DFT results

According to PBEsol, Tl2HSBr (space group P4mm) (remark: doubtful) has an orientationally averaged electronic relative permittivity ε$_{r}$,∞ of 7.030 and a zero-frequency electronic refractive index (directional average) of 2.651.
At the MACE-MPA-0 (machine-learned potential) level, cubic ZrTaZn$_{4}$ (space group F$\bar{4}$3m, cubic) shows a V/N of 15.8 Å³/atom.
According to PBEsol, HfTaVSi6 (space group P2) has a V/N of 14.2 Å³/atom.
According to rSCAN, monoclinic KNaTl$_{2}$Cl$_{4}$ (space group P2/m, monoclinic) has a calculated minimum direct band gap of 3.802 eV.
At the PBEsol level, PbCaS2 (space group R-3m) shows a Debye characteristic temperature from elastic data of 292.8 K.
At the HISS level, Al7P2As5 (space group R3m) shows a m$_{e}$* of 0.31 m0.
At the optB86b-vdW level, hexagonal TaTi$_{3}$CN$_{3}$ (space group P$\bar{6}$m2, hexagonal) (remark: doubtful) shows an average DOS within approximately ±0.2 eV of the Fermi level of 0.486 states/eV per atom.
As measured, Tl2Te (C2/c) has a volume of 32.68 Å³/atom (293 K, diffraction). At the r²SCAN+SOC level, trigonal Tl$_{2}$Te (space group P$\bar{3}$m1, trigonal) shows a V/N of 35.7 Å³/atom.
At the PBEsol level, tetragonal Lu$_{2}$SiSe (space group P4/mmm, tetragonal) shows a calculated energy gap of 0.00 eV.
At the mBEEF level, ScPdP (space group F-43m) shows a calculated energy gap of 0.76 eV.
At the MACE-MPA-0+D3(BJ) (machine-learned potential) level, trigonal ZrSn$_{2}$S$_{4}$Se$_{2}$ (space group P3m1, trigonal) (+3% uniaxial strain along [11-20]) shows a V/N of 23.2 Å³/atom.
According to LDA, orthorhombic Ti$_{6}$Cd$_{2}$Cu (space group Fmmm, orthorhombic) (+1.5% uniaxial strain along [010]) has an average DOS within approximately ±0.2 eV of the Fermi level of 0.855 states/eV per atom.
According to HSE12, trigonal In$_{3}$AlN$_{3}$P (space group P3m1, trigonal) has an average DOS within approximately ±0.2 eV of the Fermi level of 0.064 states/eV per atom.
At the r2SCAN level, cubic Ru$_{3}$IrGa$_{4}$ (space group Im$\bar{3}$m, cubic) shows a V/N of 13.6 Å³/atom.
At the HSE06 level, monoclinic ScPt$_{2}$Si$_{2}$ (space group C2/m, monoclinic) shows a Debye characteristic temperature from elastic data of 344.4 K.
At the r2SCAN level, orthorhombic Sr$_{2}$Ru$_{4}$Si$_{2}$AsP (space group Amm2, orthorhombic) (-2% uniaxial strain along [010]) shows a V/N of 18.2 Å³/atom.
At the PBEsol level, trigonal YCuTe$_{2}$ (space group P$\bar{3}$m1, trigonal) (remark: without LO-TO splitting) shows a highest-frequency Γ mode without LO–TO splitting of 189 cm⁻¹.
According to rMS-RPBEl, orthorhombic PdNi$_{2}$AgSn$_{2}$ (space group Cmmm, orthorhombic) has a V/N of 17.8 Å³/atom.
At the vdW-DF-cx level, trigonal WRuN$_{2}$ (space group P3m1, trigonal) shows a calculated energy gap of 0.00 eV.
At the HSE06 level, tetragonal MgSc$_{2}$Cd (space group P4/mmm, tetragonal) shows a V/N of 22.4 Å³/atom.
At the PET-OMat-S (machine-learned potential) level, tetragonal Ti$_{6}$Mo$_{3}$WAl$_{2}$ (space group I4mm, tetragonal) shows a V/N of 16.2 Å³/atom.
At the PET-MAD-S 1.6 (machine-learned potential) level, orthorhombic HfZrCSi (space group Pmn2$_{1}$, orthorhombic) shows a bulk modulus of 116 GPa.
At the r2SCAN level, trigonal Mg$_{8}$SeTe$_{7}$ (space group P3m1, trigonal) shows a V/N of 32.8 Å³/atom.
According to r2SCAN, monoclinic Ca$_{4}$PCl$_{5}$ (space group C2/m, monoclinic) has a bulk modulus of 25 GPa.